r2SCAN+rVV10 run on PbFCl-type FLaS finished: atomic volume = 18.9 Å³ per atom [lab value: volume = 18.96 Å³/atom (diffraction)]